Computed values

Crystal  Space group  Case  Theory  Remark  Result  observed
Ag2Mn3O8  C2  pH: 7  a Pourbaix diagram (r2SCAN+U, with tabulated energies of ions and oxides)  -  Pourbaix decomposition energy at pH 7 and 1.23 V 0.04 eV atom⁻¹; dissolved plus gaseous atom fraction on an O- and H-free basis (pH = 7, E = 1.23 V) 40 %; PBR based on oxygen-containing solid products (pH 7, 1.23 V) 0.6  -
ZrCoH$_3$ (zirconium cobalt hydride)  No. 63  NSP calculation  DFT (PBE)  -  calculated band gap 0.0 eV  -
Na$_4$Mo$_3$S$_8$ (sodium molybdenum sulfide)  No. 160  -  DFT-LDA  -  volume per atom 17 Å3/atom  -
Ni$_2$MoO$_6$ (nickel molybdenum oxide)  No. 162  -  r2SCAN+U  -  D$_{calc}$ 5.90 g/cm3; signed distance to the hull of all other phases (positive above) 168 meV/atom; total density of states (TDOS) at E$_F$ 0.49 per eV per atom  -
KVS$_2$ (potassium vanadium sulfide)  No. 33  -  r2SCAN meta-GGA  -  formation enthalpy -1.3 eV atom⁻¹  -
D022 Ni$_3$Cr  -  -  r2SCAN meta-GGA  -  formation enthalpy 0.0 eV atom⁻¹  -
Ti$_2$B$_2$C  No. 166  compare: mixture  PBE against the same mixture  -  PBE decomposition energy E$_d$ (compound minus competing-phase mixture) 3 meV/atom  -
Bi2OCl2F2  C2/m  (001) surface  r2SCAN+rVV10  -  IP 7.5 eV  -
Cr3GeN  P-421m  -  r2SCAN+rVV10  -  magnetic moment 0.0 μB/atom  -
MnCoSi (manganese cobalt silicide)  No. 46  -  r2SCAN meta-GGA  -  formation enthalpy -0.5 eV atom⁻¹  -
MgSiO$_4$H$_2$  No. 6  -  HSE06+D3  -  volume per atom 7 Å3/atom  -
Hf$_2$Al$_3$C$_4$ (hafnium aluminum carbide)  No. 194  -  DFT (PBE)  -  elastic shear modulus 154.8 GPa; E 367 GPa  -
NiCoVSe4  Imma  -  r2SCAN meta-GGA  -  magnetic moment 0.0 μB/atom  -
intermetallic HoZn$_2$  No. 74  -  DFT (PBE)  4f moments left out  magnetic moment 0.0 μB/atom  -
Ba3InO  Pm-3m  -  r2SCAN+rVV10  -  formation enthalpy -1.4 eV atom⁻¹  -
CuClF  P21  -  r2SCAN meta-GGA  -  magnetic moment 0.0 μB/atom  -
LiVFeGe (lithium vanadium iron germanide)  No. 216  -  DFT (PBE)  -  D$_{calc}$ 6.61 g/cm3; signed distance to the hull of all other phases (positive above) 7 meV/atom; crystal binding energy relative to isolated atoms 4.21 eV atom⁻¹  -
FeOsO$_4$ (iron osmium oxide)  No. 30  -  r2SCAN+U  -  D$_{calc}$ 8.18 g/cm3  -
MgBeI$_4$ (magnesium beryllium iodide)  No. 112  -  r2SCAN+rVV10  -  volume per atom 36 Å3/atom  -
SrAu$_2$O$_4$ (strontium gold oxide)  No. 88  -  r2SCAN+rVV10  -  D$_{calc}$ 9.37 g/cm3; signed distance to the hull of all other phases (positive above) -218 meV/atom; crystal binding energy relative to isolated atoms 4.28 eV atom⁻¹  -
intermetallic PaURu$_2$  No. 216  -  DFT (PBE)  -  D$_{calc}$ 15.63 g/cm3; signed distance to the hull of all other phases (positive above) 174 meV/atom; crystal binding energy relative to isolated atoms 6.91 eV atom⁻¹; total density of states (TDOS) at E$_F$ 1.97 per eV per atom  -
HfSnO4  I41/a  -  HSE06+D3  -  calculated band gap 5.1 eV  -
intermetallic Pt$_2$Zn$_3$Al  No. 65  -  r2SCAN meta-GGA  -  volume per atom 17 Å3/atom  -
Zr3TiAl2  P-6m2  -  r2SCAN meta-GGA  -  formation enthalpy -0.4 eV atom⁻¹  -
tetragonal spinel Mn$_2$CoO$_4$  -  -  DFT (PBE)  -  D$_{calc}$ 5.19 g/cm3; signed distance to the hull of all other phases (positive above) 30 meV/atom; crystal binding energy relative to isolated atoms 5.03 eV atom⁻¹; total density of states (TDOS) at E$_F$ 0.26 per eV per atom  -
Mn2TlAsTe  Ama2  -  r2SCAN+rVV10  -  magnetic moment 0.0 μB/atom  -
RbAg2F7  Pnma  -  r2SCAN meta-GGA  -  formation enthalpy -1.6 eV atom⁻¹  -
NaCrF$_6$ (sodium chromium fluoride)  No. 148  -  r2SCAN meta-GGA  the magnetic order is undecided  magnetic moment 0.1 μB/atom  -
AgF (silver fluoride)  No. 216  -  HSE06 hybrid DFT  -  calculated band gap 1.9 eV  AgF (Fm-3m): band gap = 2.8 eV
Ba$_3$P$_{14}$ (barium phosphide)  No. 5  -  DD-RSH-CAM with spin-orbit coupling  -  calculated band gap 2.3 eV  -
HgAu$_2$S$_2$ (mercury gold sulfide)  No. 72  -  r2SCAN+rVV10  -  calculated band gap 1.1 eV  -
Sr$_4$Cr$_5$O$_9$ (strontium chromium oxide)  No. 65  -  r2SCAN+rVV10  -  bulk modulus K 120 GPa  -